First-principles data

With PBEsol, we obtain for AsAu2CuTe4 in I-42m a volume of 29 Å³ per atom.
Calculations on ordered AlP0.5Sb0.5 in P-4m2 (+1% biaxial strain in the (110) plane) with PBEsol yield an energy relative to the unstrained cell of 1.439 meV/atom and a mean in-plane stress, positive in tension of 0.959 GPa.
Calculations on Zr3Pb in P63/mmc with r2SCAN yield a lowest optical phonon at the zone centre (negative if imaginary) of 40.14 cm⁻¹.
With LDA, we obtain for t-O2Zr (-1% uniaxial strain along [001]) a volume of 11 Å³ per atom. Measurements on unstrained O2Zr (P42/nmc) find a volume of 11.16 Å³/atom (diffraction).
With PET-MAD-S 1.6 (machine-learned potential), we obtain for Ca2CuInP2 in P-6m2 an elastic constant C11 of 64.93 GPa, an elastic constant C12 of 97.34 GPa, an elastic constant C13 of 31.85 GPa, an elastic constant C33 of 62.25 GPa and an elastic constant C44 of 23.25 GPa.
With r2SCAN, we obtain for Sn4Se3Te in Pmmm a volume of 29 Å³ per atom.
Calculations on 4H-CSi (started as P63mc) with r2SCAN yield an elastic constant C33 of 578.2 GPa, an elastic constant C44 of 173.0 GPa, a Poisson's ratio (Hill average) of 0.155, a Vickers hardness (empirical estimate) of 30.76 GPa, a longitudinal speed of sound in a polycrystal of 12.44 km/s and a transverse speed of sound in a polycrystal of 7.948 km/s. In experiments on CSi (P63mc), the C33 is 547 GPa (4H, single crystal, Brillouin scattering), the C44 is 163 GPa (4H, 300 K), the Poisson's ratio is 0.21 (4H, 298 K), the Knoop hardness is 24.47 GPa (4-layer polytype, ceramic, 300 g load, mixed 4H/6H, powder with 0.22 wt% O) and the longitudinal speed of sound is 13.5 km/s (4H). In experiments on CSi (phase not stated), the transverse speed of sound is 7750 m/s (ceramic, ultrasonic pulse-echo).
Calculations on Zr2GaSb3 in P-4m2 with TPSS yield a density of states within about 0.2 eV of the Fermi level of 0.369 states/eV per atom.
Calculations on V4NiPd in Cmmm (-3% biaxial strain in the (001) plane) with WC yield a density of states within about 0.2 eV of the Fermi level of 1.034 states/eV per atom.
With MACE-MPA-0+D3(BJ) (machine-learned potential), we obtain for AgI5Zn2 in P1 a volume of 36 Å³ per atom.
With PBEsol, we obtain for Mn2N in P63/mmc (+3.6% biaxial strain in the (0001) plane) a volume of 9 Å³ per atom.
With r2SCAN, we obtain for CaCd2Cs2S4 in C2/m (-2.4% uniaxial strain along [100]) a longest distance from Cd to its first shell of neighbours of 2.651 Å and a mean transverse strain of 0.538 %.